Computed values

## MgO (magnesium monoxide) in #225
r2SCAN+D3(BJ) results
volume: 9 Å³/atom
measured: volume 9.34 Å³/atom (296 K, diffraction)

## Ag1 Ga2 Li1 in #10
DFT (PBEsol) results
volume: 16 Å³/atom

## Pt4Bi7Sb in R3, +1.6% biaxial strain in the (0001) plane, other dimensions held
DFT (PBEsol) results
mean distance to the nearest neighbour: 2.773 Å
shortest distance from Sb to its first shell of neighbours: 2.716 Å
longest distance from Sb to its first shell of neighbours: 3.000 Å

## CuAu-ordered GaAlN2, -2% biaxial strain in the (001) plane
DFT (PBE) results
volume: 11 Å³/atom

## Mg1 O2 Zn1 in #115, +1.5% biaxial strain in the (001) plane
DFT (PBE) results
static permittivity: 8

## B2 cobalt monoaluminide in #221, on the lattice of CoFe
DFT (PBE) results
bulk modulus: 188 GPa
measured: unstrained CoAl (CsCl type, Pm-3m): bulk modulus 162 GPa

## Ti2RuAl in P4/mmm
DFT (PBEsol) results
density of states within about 0.2 eV of the Fermi level: 0.919 states/eV per atom
mean Fermi velocity: 2.665 10⁵ m/s

## Al1 La2 Lu1 O6 in #148
DFT (PBEsol) results
computed smallest direct gap: 4.158 eV

## VSe (vanadium(II) selenide) in #63, +3% biaxial strain in the (001) plane
DFT (PBEsol) results
volume: 17 Å³/atom
measured: unstrained VSe (P63/mmc): volume 16.59 Å³/atom (diffraction)

## Cr3 Mo3 Si2 in #155, -1.5% uniaxial strain along [0001]
DFT (PBEsol) results
lattice constant a: 6.656 Å
lattice constant c: 7.984 Å
density: 8.131 g/cm³
mean distance to the nearest neighbour: 2.390 Å
shortest distance from Cr to its first shell of neighbours: 2.337 Å
longest distance from Cr to its first shell of neighbours: 2.896 Å

## As1 Ba3 N1 in #221
PET-OMat-S (machine-learned potential) results
volume: 33 Å³/atom

## Cu2 Hf1 O4 Sn1 in #8
rev-vdW-DF2 results
density: 7.442 g/cm³
mean distance to the nearest neighbour: 2.102 Å
lattice constant a: 5.631 Å
lattice constant b: 5.414 Å
lattice constant c: 7.295 Å
β of the conventional cell: 101.5 °

## Ni4GeSi3 in Pm, +1% uniaxial strain along [100]
DFT (LDA) results
density of states within about 0.2 eV of the Fermi level: 0.269 states/eV per atom
energy relative to the unstrained cell: 0.608 meV/atom
uniaxial stress, positive in tension: 1.897 GPa

## NbV3O8 in Cmmm
MACE-MPA-0 (machine-learned potential) results
lowest optical phonon at the zone centre (negative if imaginary): 55.44 cm⁻¹

## CaMgCuO3 in Imm2, at 12 GPa
rSCAN results
density of states within about 0.2 eV of the Fermi level: 0.111 states/eV per atom

## CdBr2, sheet
DFT (PBEsol) results
electron affinity: 3.8 eV

## FeSi-type osmium monosilicide
DFT (r2SCAN) results
volume: 13 Å³/atom
measured: volume 13.22 Å³/atom (diffraction)

## PdNi in P-3m1
DFT (PBE) results
longitudinal speed of sound in a polycrystal: 4.847 km/s
transverse speed of sound in a polycrystal: 2.215 km/s
elastic Debye temperature: 313.1 K

## O6 Pb1 Sn1 Sr1 Ti1 in #160
GLLB-SC results
mean electron mass: 0.49 m_e

## C4 Hf1 Nb1 Ta2 in #139, +2.25% biaxial strain in the (110) plane
DFT (PBEsol) results
strain normal to the (110) plane: -1.197 %

## Cu1 Hg1 S1 Te1 in #156
DFT (PBEsol) results
density: 7.138 g/cm³
mean distance to the nearest neighbour: 2.376 Å
lattice constant a: 4.027 Å
lattice constant c: 7.019 Å
mean distance from the Cu site to its first shell of neighbours: 2.208 Å

## PbHfMoO6 in F-43m
PET-MAD-S 1.6 (machine-learned potential) results
remark: without LO-TO splitting
top optical phonon: 913 cm-1

## Ge3 O8 Sn5 in #8, at 0.5 GPa
rev-vdW-DF2 results
longest distance from O to its first shell of neighbours: 2.419 Å
change in volume: -1.991 %

## Re1 V3 in #123, on the lattice of Mo3Re
LDA (VWN) results
density of states within about 0.2 eV of the Fermi level: 1.318 states/eV per atom
mean Fermi velocity: 3.289 10⁵ m/s

## Cd5 S2 Se2 Te1 in #119, +1.5% biaxial strain in the (100) plane, other dimensions held
Stillinger-Weber (force field) results
energy relative to the unstrained cell: 4.850 meV/atom
mean in-plane stress, positive in tension: 1.825 GPa

## GaScN2 in P3m1, on the lattice of GaAlN2
optB88-vdW results
computed smallest direct gap: 3.217 eV

## Zn3Se2Te in P3m1
PET-MAD-S 1.6 (machine-learned potential) results
volume: 25 Å³/atom

## PbZrO3 (lead(II) zirconate) in #62
DFT (PBE) results
energy of formation: -2.5 eV/atom

## Cu2O (red copper oxide) in #224
HSEsol results
computed band gap: 2.0 eV
measured: band gap 2.2 eV (0 K)

## Bi1 Sb1 Se1 Te2 in #8
LAK results
computed band gap: 0.6 eV

## α-trisilicon tetranitride, -1.5% biaxial strain in the (0001) plane
SevenNet-0 (machine-learned potential) results
volume: 10 Å³/atom
measured: unstrained Si3N4 (P31c): volume 10.49 Å³/atom (diffraction)

## O14 Sc1 Ta2 Y5 in #12
mBJ results
hole mass (harmonic mean over directions): 2.683 m_e